DFT results

Calculations on hexagonal Nb3AlN2 (P6_3/mmc) with HISS yield a volume per atom of 12.8 Å^3/atom.

With DFT (r2SCAN), we obtain for tetragonal Y5CuIn4 (P4/mmm) a volume per atom of 25.3 Å^3/atom.

Calculations on monoclinic Cd3Y4Fe2 (P2/m) (nonmagnetic calculation) with DFT-PBEsol yield a volume per atom of 21.9 Å^3/atom.

Calculations on MgAuP (P63/mmc) (at 12 GPa) with DFT-PBEsol yield a volume per atom of 15.9 Å^3/atom.

Calculations on trigonal VRu2TiN4 (P3m1) with PET-OMat-S (machine-learned potential) yield a volume per atom of 9.8 Å^3/atom.

Experimentally, ZnSnAs2 (I-42d) has a volume of 25.04 Å³/atom (diffraction). With PET-OMAD-S (machine-learned potential), we obtain for orthorhombic zinc tin arsenide (ZnSnAs2) (Ama2) a volume per atom of 25.0 Å^3/atom.

Calculations on cubic Mo3Fe (Pm-3n) with BEEF-vdW yield a volume per atom of 14.9 Å^3/atom.

Calculations on monoclinic Ti2CuAl (P2_1/m) with DFT-PBEsol yield a volume per atom of 14.9 Å^3/atom.

Calculations on monoclinic BaRuN3 (C2/m) with DFT (r2SCAN) yield a volume per atom of 19.8 Å^3/atom.

Calculations on tetragonal Co3PtNi2 (I4_1/amd) ((001) biaxial strain, ε = +2.4%) with DFT-PBEsol yield a volume per atom of 11.5 Å^3/atom.

Calculations on monoclinic MnBGe (P2_1/m) with PET-OMat-S (machine-learned potential) yield a volume per atom of 11.0 Å^3/atom.

With DFT-PBEsol, we obtain for monoclinic Pb3Cd2S5 (C2/m) a volume per atom of 23.3 Å^3/atom.

With DFT (r2SCAN), we obtain for hexagonal GdTiO3 (P6_3/mmc) a volume per atom of 13.1 Å^3/atom.

Calculations on cubic NaLuRhSb (P-43m) with DFT-PBEsol yield a volume per atom of 20.3 Å^3/atom.

Calculations on trigonal AlB2NSb2 (P3m1) with rMS-RPBEl yield a volume per atom of 16.1 Å^3/atom.

With DFT (r2SCAN), we obtain for Na2Li4Ac2BiSb3 (Cm) a volume per atom of 26.3 Å^3/atom.

Calculations on rhombohedral K3Ag3SbAs (R3m) (at 6 gigapascals) with SOGGA11 yield a volume per atom of 27.2 Å^3/atom.

With DFT (LDA), we obtain for trigonal CaK2Se2 (P-3m1) a volume per atom of 29.1 Å^3/atom.

With PET-OMAD-S (machine-learned potential), we obtain for orthorhombic ordered Ba0.5Ca0.5Al2Se2Te2 (C222) (-0.75% strain applied along the [010] axis) a volume per atom of 29.5 Å^3/atom.

Calculations on monoclinic CoNiGe2 (P2_1/m) with PET-OMat-S (machine-learned potential) yield a volume per atom of 13.1 Å^3/atom.

Measurements on SrMoO4 (I41/a) find a volume of 14.64 Å³/atom (298 K, diffraction). With PET-MAD-S 1.6 (machine-learned potential), we obtain for SrMoO4 (I41/amd) a volume per atom of 16.8 Å^3/atom.

Calculations on hexagonal Hf2FeN (P6_3/mmc) with PET-OMat-S (machine-learned potential) yield a volume per atom of 14.4 Å^3/atom.

Calculations on tetragonal Fe2ZnGa (I4/mmm) with DFT-PBEsol yield a volume per atom of 12.3 Å^3/atom.

Calculations on SnGeSe2 (R-3m) with PET-OMAD-S (machine-learned potential) yield a volume per atom of 23.8 Å^3/atom.